Computed values

We ran r2SCAN+rVV10 on Zn3InAlSe6 (R3) and found that its calculated energy gap is 1.9 eV. We ran HSE06 on Li3Zn2F7 (Cmc21) and found that its calculated energy gap is 7.0 eV. Measurements on BaZrN2 (P4/nmm) find a band gap of 1.97 eV (polycrystal, optical absorption edge). When tetragonal BaZrN$_2$ (No. 129) is calculated with r2SCAN+rVV10, the calculated energy gap is 1.4 eV. We ran HSE06 on cubic In$_3$GaO$_6$ (No. 206) and found that its calculated energy gap is 2.8 eV. When tetragonal Cd$_2$SnSiP$_4$ (No. 82) is calculated with HSE06, the calculated energy gap is 2.0 eV. We ran r2SCAN on cubic MgPtF$_6$ (No. 225) and found that its calculated energy gap is 2.6 eV. When tetragonal Mg$_2$HgZnS$_4$ (No. 121) is calculated with DD-r2SCANH with spin-orbit coupling, the calculated energy gap is 3.4 eV. We ran DD-RSH-CAM with spin-orbit coupling on YAM (Y$_4$Al$_2$O$_9$) and found that its calculated energy gap is 7.7 eV.